Computed values

Hf3Al5 in Pmmm, #47 by r2SCAN -> volume 17.8 Å³/atom
Ti2V4Au3C3 in C2/c, #15 by r2SCAN -> volume 12.8 Å³/atom
C8H11Cl2O2PPd in P-1, #2 by r2SCAN+rVV10 -> volume 11.2 Å³/atom
CuGaCl4 in Pna21, #33 by r2SCAN -> volume 25.4 Å³/atom; vs experimental value: CuGaCl4 (P-42c): volume = 24.90 Å³/atom (288 K, diffraction)
RhPd2PtGe2 in Pmc21, #26 by r2SCAN -> volume 14.9 Å³/atom
AgHgI3 in C2/m, #12 by r2SCAN+rVV10 -> volume 36.8 Å³/atom
RbNiAsBr6 in P312 by r2SCAN+U+rVV10 -> volume 32.9 Å³/atom
NbV2Rh in P42/mmc, #131 by r2SCAN -> volume 14.7 Å³/atom
Li2BaP4 in Fddd, #70 by r2SCAN -> volume 20.5 Å³/atom
La2YCu2Al7 in R-3m, #166 by r2SCAN -> volume 19.4 Å³/atom
Rb3SeS4 in C2/m, #12 by r2SCAN+rVV10 -> volume 32.1 Å³/atom
Y2Pd3Ga9 in C2/c, #15 by r2SCAN -> volume 17.1 Å³/atom
La2MgCo in P4/mmm by r2SCAN -> volume 27.4 Å³/atom
Mg5Pd6As in Cmmm, #65 by r2SCAN -> volume 15.6 Å³/atom
La2AuZn3Ge4 in P-4m2, #115 by r2SCAN -> volume 20.1 Å³/atom
RbKMoSe4 in P21/m by r2SCAN+rVV10 -> volume 31.6 Å³/atom
W4Cr3 in I4/mmm by r2SCAN -> volume 14.4 Å³/atom
MgAu2Al in P4/mmm by r2SCAN -> volume 16.6 Å³/atom
BaNi2Ga3 in Cmcm, #63 by r2SCAN -> volume 17.7 Å³/atom
Cs2LaCeSe4 in P-3m1, #164 by r2SCAN+rVV10 -> volume 35.2 Å³/atom
InBi in Cmce, #64 by r2SCAN+rVV10 -> volume 28.9 Å³/atom; vs experimental value: InBi (P4/nmm): volume = 29.88 Å³/atom (diffraction)
Zr6FeSn2 in P-62m by r2SCAN -> volume 21.6 Å³/atom
YCu2Ga in P63/mmc, #194 by r2SCAN -> volume 17.0 Å³/atom
Sc2Fe in I4/mmm by r2SCAN -> volume 18.6 Å³/atom